NaIn(TeO3)2 (space group Pbca), on the r2SCAN structure
functional: CAM-B3LYP
theoretical least direct gap: 7.37 eV

chalcopyrite CdSnAs2 (space group I-42d)
functional: r2SCAN
isotropic shear modulus: 25.7 GPa
isotropic Young's modulus: 66.7 GPa
isotropic Poisson's ratio: 0.299
elastic constant C11: 77.6 GPa
elastic constant C12: 43.9 GPa
elastic constant C13: 44.5 GPa
experiment: Young's modulus = 75.3 GPa

wurtzite ZnS
functional: RPBE
elastic constant C33: 123 GPa
elastic constant C44: 26.9 GPa
elastic constant C66: 30.9 GPa
experiment: C33 = 140 GPa (single crystal, ultrasonic), C44 = 28.6 GPa, C66 = 32.4 GPa

A-type Ce2O3
functional: revTPSS
energy of formation: -3.3 eV/atom
experiment: formation enthalpy = -435 kcal/mol (298 K, combustion calorimetry)

rock-salt VN
functional: vdW-DF2
spin moment of V: 0.78 μB

orthorhombic SnSe (space group Pnma)
functional: rev-vdW-DF2
lattice constant a: 11.628 Å
lattice constant b: 4.193 Å
lattice constant c: 4.473 Å
experiment: a = 11.516, b = 4.151, c = 4.446 Å (295 K, powder XRD, on the paper's own axes)

BaSn5 (space group P6/mmm)
functional: B3LYP
lattice constant a: 5.492 Å
lattice constant c: 7.405 Å
experiment: a = 5.37, c = 7.097 Å (hexagonal, single crystal, 300 K, single-crystal X-ray diffraction)

BaHgS2 (space group Pmc2_1), on the r2SCAN+rVV10 structure
functional: G₀W₀@r²SCAN
theoretical least direct gap: 2.29 eV

mixed-valence perovskite CsAuBr3
functional: HSE06
theoretical band gap: 1.6 eV
experiment: band gap = 1.6 eV (optical measurement)

lillianite (Pb3Bi2S6)
functional: r2SCAN
cohesive energy: 3.33 eV per atom

monazite-type SrSeO4
functional: r²SCANh
theoretical band gap: 5.8 eV

chalcopyrite ZnSnAs2 (space group I-42d)
functional: RPBE
elastic constant C33: 75.7 GPa
elastic constant C44: 38.0 GPa
elastic constant C66: 37.8 GPa